First-principles data

| compound | space group | system | functional | ΔG_pbx (pH 13, 1.6 V) [eV atom⁻¹] | proportion of atoms other than O and H forming aqueous or gaseous species at 1.6 V and pH 13 [%] | PBR based on oxygen-containing solid products (pH 13, 1.6 V) |
|---|---|---|---|---|---|---|
| Cu2CoO4 | Fd-3m | pH: 13 | a Pourbaix diagram (r2SCAN+U, with tabulated energies of ions and oxides) | 0.00 | 0.0 | 0.0 |